DFT results

crystal & space group & method & remark & calculated bandgap energy [eV] & expt. \\
\hline
orthorhombic FeKSb$_2$ & Pmma & r²SCAN+rVV10 & - & 0.00 & - \\
tetragonal Hg$_3$Na$_4$O$_4$ & P4/mmm & HSE06 & - & 0.90 & - \\
monoclinic ordered Cs$_{0.5}$Li$_{0.5}$F & C2/c & HSE06 & - & 8.56 & - \\
triclinic RuP$_3$ & P$\bar{1}$ & HSE06 & - & 1.93 & - \\
tetragonal FeNi$_2$LiO$_4$ & I$\bar{4}$m2 & r²SCAN+U & - & 2.20 & - \\
cubic ordered CsIn$_{0.5}$Ga$_{0.5}$Br$_3$ & Fm$\bar{3}$m & DD-r²SCANH with spin-orbit coupling & - & 1.93 & - \\
Cs2NiI2Br4 & I4/mmm & HSE06 & - & 1.23 & - \\
Dy3CuSiSe7 & P63 & r²SCANh & 4f levels left out & 2.45 & - \\
tetragonal AuNaCs$_2$F$_6$ & P4/mmm & HSE06 & - & 1.94 & - \\
CsAgBr2 & Cmcm & HSEsol & - & 3.17 & - \\
triclinic Lu$_2$TlSCl$_5$ & P$\bar{1}$ & PBE & - & 3.89 & - \\
LiY3Mg3Al2 & P-62m & PBE & - & 0.00 & - \\
HgCr2O4 & Fd-3m & HSE06 & - & 2.44 & - \\
tetragonal VPdTe & I$\bar{4}$m2 & r2SCAN & - & 0.00 & - \\
tetragonal LiBO$_2$ & - & HSE06 & - & 9.22 & LiBO2 (P21/c): optical gap = 7.56 eV (vacuum-UV transmission cutoff) \\
monoclinic Al$_4$Ga$_2$O$_9$ & C2/m & DD-r²SCANH with spin-orbit coupling & - & 7.24 & - \\